First-principles data

## ZrCo₂Ge₃ (I4/mmm), ε_biax = -1% in the (001) plane
DFT-r2SCAN results
lattice strain perpendicular to the (001) planes: 0.736 %

## TiIrCoAl (F4̄3m)
DFT-PBEsol results
net magnetization: 0.2 μB/atom

## D022 ZrAl₃
DFT-PBEsol results
cell volume per atom: 17 Å^3/atom

## La₄Ga₂O (I4/mmm)
DFT-HSE06 results
average DOS within approximately ±0.2 eV of the Fermi level: 0.438 states/eV per atom

## InSH (Pm)
SCAN+rVV10 results
hole conductivity effective mass (directional harmonic mean): 2.481 m₀

## MgGeO₃ ilmenite, ε_[11̄00] = -1.5%, uniaxial
DFT-HSE06 results
calculated bandgap: 6.1 eV
experimental value: unstrained MgGeO3 (Pbca): optical gap = 5.68 eV (polycrystal, 295 K, diffuse reflectance)

## Co₂CuPtTi₂Si₆ (Pm)
MACE-MPA-0 (machine-learned potential) results
remark: without LO-TO splitting
highest phonon wavenumber at q = 0 (without LO–TO splitting): 395 1/cm

## NbMo₃S₇Se (P3m1)
rVV10 results
B_0: 55 GPa

## B20 CoSi (P2₁3), (110) in-plane biaxial strain of +3%, no out-of-plane cell relaxation
N12 results
E_strain: 28.99 meV per atom
average in-plane stress (σ_xx + σ_yy)/2 (tensile > 0): 13.71 GPa

## TiBrI₂ (Ama2), ε_[010] = +2%, uniaxial
PBEsol+DMFT results
maximum PM-phase persistent d-shell moment: 0.854 Bohr magnetons
largest instantaneous d-shell moment m_inst: 1.540 Bohr magnetons
quasiparticle mass enhancement: 2.201

## MgIn₂SnAs₄ (Aem2)
PET-MAD-S 1.6 (machine-learned potential) results
v_t (polycrystal): 2.153 km s⁻¹
elastic-constant Debye temperature T_D: 235.7 K

## Si2CN4 (Aea2), +1% uniaxial strain along [010], other dimensions held
DFT-HSE06 results
calculated direct band gap: 5.847 eV
E_strain: 1.985 meV per atom
uniaxial stress (tension positive): 4.820 GPa

## W₂MoSe₆ (P6̄m2), pressurized to 1 GPa
GFN1-xTB (tight binding) results
hole conductivity effective mass (directional harmonic mean): 0.693 m₀

## In4Al3P5Bi2 (R3m), on the lattice of In4Ga3P5Bi2
DFT-PBEsol results
average DOS within approximately ±0.4 eV of the Fermi level: 0.336 states/eV per atom

## PdV₂S₂Se₄ (C2/m)
HSE06+D3(BJ) results
remark: doubtful: it includes the strain energy of another functional's geometry
ΔH_f: -0.7 eV atom⁻¹

## bixbyite In₂O₃ (Ia3̄), (111) in-plane biaxial strain of +1.5%, no out-of-plane cell relaxation
DFT-PBEsol results
E_strain: 6.043 meV per atom
average in-plane stress (σ_xx + σ_yy)/2 (tensile > 0): 5.033 GPa